Computed values

Calculations on the neutral point defect Nb_Ta in monoclinic TaNb3N4 (C2) (32-atom cell, from the pure elements) with MACE-MPA-0 (machine-learned potential) yield an E_f of 0.0 eV.

With DFT (PBEsol), we obtain for the point defect In_Sn (site 1 of 3) in trigonal Sn3Ge5 (P3m1) (1 in 12) a substitution energy of 0.3 eV.

With DFT (PBE), we obtain for the (010) face of orthorhombic TaNbAsP (Imm2) (5.1 Å film) a density of electronic states g(E) within roughly 0.2 eV on either side of the Fermi level of 0.970 states/eV per atom.

Calculations on the (11-20) surface of Ti4C3N (R-3m) (4.5 Å film) with MACE-MPA-0 (machine-learned potential) yield a surface energy of 3.4 J/m².

With PET-OMat-S (machine-learned potential), we obtain for Hf4AuZn (C2/m) (remark: without LO-TO splitting) a highest-frequency Γ mode without LO–TO splitting of 168 1/cm.

Calculations on hexagonal MoVS4 (P-6m2) with PBE+D3(BJ) yield a density of electronic states g(E) within roughly 0.4 eV on either side of the Fermi level of 0.292 states/eV per atom, an electron spin polarization in an energy window around E_F of -19.13 % and a largest atomic spin magnetic moment of 0.695 Bohr magnetons.

Calculations on BaSrLaRuO6 (R3) with optB88-vdW yield a total magnetic moment per atom of 0.3 μB per atom.

With PET-OMAD-S (machine-learned potential), we obtain for a 2D sheet of Zn3Si2GeS9 (remark: doubtful: the cell and its end members may not have kept one structure) a mixing enthalpy ΔH_mix with respect to ZnSiS3 and ZnGeS3 in the same 2D structure of -9.761 meV atom⁻¹.

Calculations on the neutral point defect H_i in hexagonal WMoSe4 (P-6m2) (24-atom cell, from the pure elements) with DFT-LDA (remark: doubtful: it includes the strain energy of another functional's geometry) yield an E_f of 0.7 eV.

With DFT (PBEsol), we obtain for the neutral point defect In_Al (site 2 of 3) in monoclinic Sc2InAl3N6 (Cm) (36-atom cell) a calculated largest energy gap near the Fermi level of 1.753 eV and a calculated occupied-unoccupied gap of 1.753 eV.

Calculations on the (10-10) face of hcp Cd (P63/mmc) (12.7 Å film) with PBE+D3 yield a density of electronic states g(E) within roughly 0.4 eV on either side of the Fermi level of 0.321 states/eV per atom.

As measured, CoSi2 (Fm-3m) has a volume of 12.87 Å³/atom (diffraction). With SevenNet-l3i5 (machine-learned potential), we obtain for fluorite-type CoSi2 (Fm-3m) a mean atomic volume of 13 Å³/atom.

Calculations on Bi substituting for Ge in GeSi5 (C2/m) (1 in 6) with DFT (PBEsol) yield a substitution energy of 1.3 eV.

Calculations on the (001) face of monoclinic W2MoSi6 (C2/m) (17.9 Å film) with WC yield a workfunction of 3.9 eV.

With CHGNet 0.3.0 (machine-learned potential), we obtain for the (001) face of B31 RhGe (6.5 Å film) a surface energy of 0.8 J/m².

Calculations on tetragonal CaNi2Ge2 (I4/mmm) with DFT (PBE) yield a density of electronic states g(E) within roughly 0.2 eV on either side of the Fermi level of 0.612 states/eV per atom.

With DFT (PBE), we obtain for a 2D sheet of trigonal PbGeCTe (P3m1) (1 layer) (remark: doubtful) a workfunction of 4.0 eV.

Calculations on the point defect Hg_Al in tetragonal ScIn2AlN4 (P-42m) (1 in 4) with DFT (PBE) yield a total spin moment per cell of 0.928 Bohr magnetons and a largest atomic spin magnetic moment of 0.111 Bohr magnetons.

With revPBE, we obtain for monoclinic Al3GaN4 (Pm) a mean atomic volume of 11 Å³/atom.

With r2SCAN meta-GGA, we obtain for monoclinic Nb2CN (C2/m) a density of electronic states g(E) within roughly 0.2 eV on either side of the Fermi level of 0.343 states/eV per atom.

Calculations on tetragonal K5Sr2P3 (I4/mmm) with MACE-MPA-0+D3(BJ) (machine-learned potential) yield a mean atomic volume of 31 Å³/atom.

With PBE+D3(BJ), we obtain for the (11-20) face of trigonal Ga2NAs (P3m1) (3.6 Å film) an IP of 5.3 eV.

With DFT (PBEsol), we obtain for the neutral point defect V_O (3-fold site) in orthorhombic ZrO2 (Pca21) (24-atom cell) an average displacement of first-nearest-neighbor atoms away from the defect site of 0.019 angstrom and a largest displacement of a host atom of 0.080 angstrom.

Calculations on a (111) film of Mg2Sn (about 12 Å thick) with r2SCAN meta-GGA yield a calculated energy gap of 0.4 eV.

With DFT-LDA, we obtain for the (100) face of tetragonal PtZnAl4 (I422) (12.3 Å film) a workfunction of 4.4 eV.

With PBE+D3(BJ), we obtain for the neutral point defect Zn_Sn in tetragonal Cu2ZnSnS4 (I-42m) (32-atom cell) (remark: doubtful: the moment doesn't fit the electron count, so bands are partly filled on this k-mesh) a calculated largest energy gap near the Fermi level of 0.457 eV and a calculated occupied-unoccupied gap of 0.000 eV.

Calculations on Hf3ZrSi4S4 (I4mm) with DFT (PBE) yield a Γ-point frequency of the computational cell's topmost phonon branch of 410.1 1/cm and a formation energy referenced to the P4/nmm phases of ZrSiS and HfSiS of -0.072 meV atom⁻¹.

With rev-vdW-DF2, we obtain for the point defect Sb_S (next to 3 Ta) in trigonal MoTaS2Se2 (P3m1) (1 in 8) (remark: doubtful: it includes the strain energy of another functional's geometry) a substitution energy of 2.6 eV.

Calculations on the point defect Zn_In in rhombohedral InF3 (R-3c) (1 in 8) with PBEsol+D3 yield a total spin moment per cell of 1 Bohr magnetons and a largest atomic spin magnetic moment of 0.186 Bohr magnetons.

With DFT (PBE), we obtain for the (110) face of orthorhombic GeSiO4 (C2221) (15.2 Å film) a conduction band minimum below the vacuum level of 4.3 eV.

Calculations on the neutral point defect V_Sr in tetragonal SrTiO3 (40-atom cell, from the pure elements) with DFT (PBE) (remark: doubtful: it includes the strain energy of another functional's geometry) yield an E_f of 8.3 eV.

Calculations on rhombohedral Zr3SnO8 (R-3) with PET-OMAD-S (machine-learned potential) yield a mean atomic volume of 11 Å³/atom.